Computed values

AlGeO3 in P-31m | DFT-PBEsol | zero-frequency electronic refractive index (directional average): 1.894 | Δn (n_e − n_o): 0.107
In2AlNSb2 in P3m1 | DFT-PBEsol | elastic constant C33: 113.6 GPa | elastic constant C44: 17.94 GPa | direction-averaged ω_p: 2.251 eV | ab-plane unscreened plasma frequency: 2.503 eV | ħω_p,c: 1.633 eV | bulk resistivity × MFP, directional mean: 53.76 10⁻¹⁶ Ω m²
Sc2YGaN4 in C2/m | DFT-HSE06 | calculated bandgap: 1.6 eV
ScTiInAl in I4/mmm | DFT-PBEsol | density of states within about 0.2 eV of the Fermi energy: 0.804 states/eV per atom | DOS spin polarization near E_F: -6.70 % | arithmetic mean of the Voigt and Reuss shear moduli: 57.20 GPa | Young's modulus (Voigt–Reuss–Hill average): 141.8 GPa | elastic constant C11: 147.1 GPa | elastic constant C12: 56.91 GPa
NaBiHf2O6 in Imm2 | vdW-DF3-opt1 (remark: without LO-TO splitting) | maximum zone-center phonon frequency (no LO-TO splitting): 792 cm^-1
TaWMoSi6 in Fmm2 | DFT-PBEsol | electrical resistivity at 300 K: 19 uOhm cm
SnBr2 in C2/m, at 2 GPa | GLLB-SC | calculated bandgap: 2.7 eV [observed: SnBr2 (Pnma) at ambient pressure: band gap 3.5 eV (single crystal, 300 K, optical absorption)]
Hf2Pt2Se7Te in P3m1 | HSEsol | calculated E_g^dir: 1.207 eV
ZrWN in P31m | DFT-r2SCAN | density ρ: 11.64 g/cm3 | mean distance to the closest neighbouring atom: 2.142 angstrom | a: 5.316 angstrom | c lattice constant: 5.054 angstrom | mean distance between the zirconium site and the 3 closest atoms: 2.263 angstrom
LiHg2TlSeS3 in Cm | PET-MAD-S 1.6 (machine-learned potential) | formation enthalpy: -0.5 eV/atom
ordered InP0.8Sb0.2 in R3m | GAM | formation enthalpy: 0.0 eV/atom
ordered AlAs0.2Sb0.8 in R3m, -2.4% biaxial strain in the (0001) plane | DFT-PBEsol | cell volume per atom: 27 Å³/atom
Ca2Si in Fm-3m, +1.5% uniaxial strain along [001] | DFT-HSE06 | calculated bandgap: 1.0 eV [observed: unstrained Ca2Si (Pnma): band gap 0.9 eV (298 K, from conductivity slope or optical absorption edge, not stated which)]
Fe2Co in Cmmm | EAM (force field) (remark: without LO-TO splitting) | maximum zone-center phonon frequency (no LO-TO splitting): 316 cm^-1
SrPt3Cu2 in P6/mmm | HSE12s+SOC (remark: doubtful) | density of states within about 0.2 eV of the Fermi energy: 0.255 states/eV per atom
L12 Ni3Sn | HSE12 | density of states within about 0.2 eV of the Fermi energy: 0.284 states/eV per atom | avg. Fermi velocity v_F: 3.120 10⁵ m/s
BiCuO4 in Cmmm, -0.5% biaxial strain in the (001) plane | DFT-PBEsol | wavenumber of the lowest-lying optical phonon at the Brillouin zone centre (negative if imaginary): 109.1 cm^-1
GaSbS2 in P2/c | DFT (LDA) | density of states within about 0.4 eV of the Fermi energy: 0.131 states/eV per atom | ω_max(Γ) of the simulation cell: 353.0 cm^-1
O1-NiO2 in P-3m1, +1.2% shear strain between [1-100] and [0001] | rVV10 (remark: doubtful: it relaxed to a cell whose proportions differ from the given one's by over 8%; without LO-TO splitting) | maximum zone-center phonon frequency (no LO-TO splitting): 617 cm^-1
SrNiF6 in R-3m, at 12 GPa | rSCAN | calculated bandgap: 1.8 eV
IrPtCu6 in P4/mmm | DFT-r2SCAN | electrical resistivity at 300 K: 8 uOhm cm
Cd4SnSe3Te2 in R3m | DFT-PBEsol (remark: without LO-TO splitting) | maximum zone-center phonon frequency (no LO-TO splitting): 157 cm^-1
Mo2Al in P6_3/mmc | DFT-PBEsol | wavenumber of the lowest-lying optical phonon at the Brillouin zone centre (negative if imaginary): -87.06 cm^-1
BaSrCuZn in R3m | DFT (LDA) | formation enthalpy: 0.0 eV/atom